Calculated properties

Measurements on PbBr2 (Pnma) at ambient pressure find a volume of 30.32 Å³/atom (diffraction).
Task: estimate the r2SCAN result for orthorhombic plumbous bromide (external pressure of 6 GPa).
Answer: volume 27 Å³/atom

Task: estimate the PBEsol+DMFT result for Ti2CAs (P63/mmc).
Answer: largest lasting moment of a d shell in the paramagnet 0.070 μB, largest instantaneous moment of a d shell 1.559 μB and mass enhancement of the quasiparticles 1.091

Task: estimate the PET-MAD-S 1.6 (machine-learned potential) result for Pb4Cd2Se5Te (P-3m1) (remark: without LO-TO splitting).
Answer: top optical phonon 155 cm-1

Task: estimate the PBEsol result for HfTi2Pt4As4 (I-42m).
Answer: energy of formation -0.7 eV/atom